Task: estimate the PET-OMAD-S+D3(BJ) (machine-learned potential) result for Ga3AlP3Sb (P3m1) (+1.5% biaxial strain parallel to (10-10)).
Answer: volume 21.8 Å³/atom

Task: estimate the DFT-PBE result for an ultrathin sheet of SnPtSe4 (in-plane uniaxial ε = +1.2%, ⊥ shortest lattice translation).
Answer: transverse strain in the plane -0.237 %

Task: estimate the DFT-PBE result for La2YAlO6 (Pm).
Answer: energy of formation -3.26 eV/atom

Task: estimate the DFT (LDA) result for NiCu2 (I4/mmm) (remark: doubtful).
Answer: density of states within about 0.2 eV of the Fermi level 0.602 states/eV per atom

Task: estimate the DFT-PBE result for Ba4MgZnAs4 (I222) (-1.5% biaxial strain parallel to (001)).
Answer: lattice constant a 6.576 Å, lattice constant b 6.961 Å, lattice constant c 13.73 Å, density 4.959 g/cm³, mean distance to the nearest neighbour 2.912 Å and shortest distance from As to its first shell of neighbours 2.629 Å

Q: What does PBE+D3(BJ) give for Na3Cl2Br (P-6m2)?
A: The theoretical band gap is 4.01 eV.

Q: What does r2SCAN+D4 give for lanthanum aluminum oxide (LaAlO3) (Imma) (+2.4% biaxial strain parallel to (001))?
A: The energy relative to the unstrained cell is 15.93 meV/atom and the mean in-plane stress, positive in tension is 10.02 GPa.

Q: What does DFT-PBE give for TiSnGe2O8 (Cmmm)?
A: The mean electron mass is 0.79 m_e.

Q: What does MACE-MPA-0 (machine-learned potential) give for CsMn2B2 (I4/mmm)?
A: The volume is 19.2 Å³/atom.

Q: What does DFT-PBE give for C15 TaCo2 (+3.6% uniaxial deformation along [001], cell otherwise fixed)?
A: The net moment is 0.26 μB/atom.

Q: What does DFT (LDA) give for Ti3Se2Te4 (P3m1) (remark: doubtful: it includes the strain energy of another functional's geometry)?
A: The energy of formation is -0.87 eV/atom.

Q: What does PBE+U give for CuVSiO4 (Cmcm)?
A: The net moment is 0.00 μB/atom.

Task: estimate the DFT-PBEsol result for CsPbIClBr (Pmmm).
Answer: lowest optical phonon at the zone centre (negative if imaginary) -35.44 cm⁻¹

Q: What does DFT-r2SCAN give for IrRuSi2 (Pmn2_1)?
A: The density of states within about 0.2 eV of the Fermi level is 0.265 states/eV per atom.

Q: What does DFT (LDA) give for an ultrathin sheet of SnGeBi4Se8?
A: The electron affinity is 5.06 eV.

Task: estimate the PET-OMat-S (machine-learned potential) result for sodium auride (NaAu) (Fd-3m).
Answer: lowest optical phonon at the zone centre (negative if imaginary) 48.73 cm⁻¹

Task: estimate the DFT-PBEsol result for Al2GaBNSb3 (Amm2).
Answer: density 5.089 g/cm³, mean distance to the nearest neighbour 2.103 Å, lattice constant a 3.755 Å, lattice constant b 7.871 Å, lattice constant c 11.34 Å and mean distance from the Sb site to its first shell of neighbours 2.258 Å

Task: estimate the rVV10 result for TaHfCN (Pmm2).
Answer: density of states within about 0.2 eV of the Fermi level 0.643 states/eV per atom

Q: What does SevenNet-0 (machine-learned potential) give for KTlSnF6 (P3m1) (remark: without LO-TO splitting)?
A: The top optical phonon is 518 cm-1.

Task: estimate the PBE0+D3(BJ) result for TiSn2Si3O12 (P2).
Answer: theoretical smallest direct gap 6.065 eV

As measured, unstrained AgGaS2 (I-42d) has a volume of 21.30 Å³/atom (diffraction).
Q: What does DFT-PBE give for chalcopyrite AGS (+2% biaxial strain parallel to (001))?
A: The volume is 22.3 Å³/atom.

Q: What does SCAN give for MgNi4S6 (R-3) (under uniaxial strain of -1% in the [0001] direction)?
A: The density of states within about 0.4 eV of the Fermi level is 0.575 states/eV per atom.

Task: estimate the DFT-PBEsol result for Co4HfZrSi4 (Cmmm).
Answer: energy of formation -0.86 eV/atom

Task: estimate the DFT-PBE result for Mn4AsP3 (P-6m2).
Answer: net moment 1.07 μB/atom

Task: estimate the rev-vdW-DF2 result for fluorite-type PtGa2 (Fm-3m) (on the lattice of AuGa2).
Answer: density of states within about 0.2 eV of the Fermi level 0.459 states/eV per atom and mean Fermi velocity 8.586 10⁵ m/s

Task: estimate the HSE06@PBE result for Cs4HfSnI12 (R-3m).
Answer: theoretical band gap 1.34 eV

Task: estimate the DFT (LDA) result for HfTiN2 (P-6m2) (remark: doubtful).
Answer: mean Fermi velocity 4.244 10⁵ m/s

Q: What does revPBE give for Ba2RuNbO6 (P4/mmm) (at 1.5 GPa)?
A: The density of states within about 0.2 eV of the Fermi level is 0.287 states/eV per atom and the largest spin moment on one atom is 0.000 μB.

Task: estimate the LDA (VWN) result for TiCoMoAl (F-43m) (on the lattice of TiWMoAl) (remark: doubtful).
Answer: mean Fermi velocity 2.252 10⁵ m/s

Q: What does DFT-PBEsol give for LuScSi2O7 (C2) (+1.2% biaxial strain in the (100) plane)?
A: The mean electron mass is 2.12 m_e.

Task: estimate the PBE+D3(BJ) result for titanium(IV) selenide (TiSe2) (P6_3/mmc) (external pressure of 2 GPa) (remark: doubtful).
Answer: density of states within about 0.2 eV of the Fermi level 0.317 states/eV per atom

Task: estimate the DFT-PBEsol result for SnGeO4 (Cmmm).
Answer: theoretical smallest direct gap 0.918 eV